Computed values

crystal & symmetry & system & method & remark & result & experiment \\
\hline
3R-WS2 & R3m & - & vdW-DF-C09 & - & directionally averaged hole effective mass (harmonic mean) 0.607 m_0 & WS2 (single layer, P63/mmc): hole mass = 0.39 m_e (monolayer, film, 300 K, parabolic fit of ARPES bands) \\
Sr2PbTiO6 & I4/m & - & RPBE & doubtful: it includes the strain energy of another functional's geometry & structural energy difference relative to the P4/mmm form -58.39 meV atom⁻¹ & - \\
IrPdSi₂ & Pmn2₁ & -1.5% biaxial strain in the (001) plane & PET-MAD-S 1.6 (machine-learned potential) & - & V/N 14.2 Å³/atom & - \\
ordered Ge₁.₅Si₁.₅N₄ & Pm & -2.25% uniaxial strain along [010], other dimensions held & PBEsol & - & average nearest-neighbor distance 1.750 Å; shortest Si nearest-neighbour distance 1.718 Å; maximum first-shell bond length around silicon 1.752 Å & - \\
LaYCr₂O₆ & R3 & at 2.5 GPa & PBE0 & - & calculated lowest direct band-gap energy E_dir 5.235 eV; maximum local spin moment 2.824 μB & - \\
SnSSe & - & sheet, +2% biaxial strain in its plane & CHGNet 0.3.0 (machine-learned potential) & without LO-TO splitting & ω_max(Γ) 251 cm⁻¹ & - \\
NbP & I4₁md & - & PBEsol & - & elastic modulus C44 111.8 GPa; Hill-averaged Poisson ratio 0.261; speed of sound (longitudinal, polycrystalline) 7.349 km/s; vt (polycrystal) 4.179 km/s; elastic-constant Debye temperature TD 554.3 K & C44 = 109 GPa (tetragonal non-centrosymmetric, single crystal, 77 K, ultrasound pulse-echo) \\
Mn₂PtPd₅ & P4/mmm & -0.8% biaxial strain in the (110) plane & PBEsol & - & V/N 14.2 Å³/atom & - \\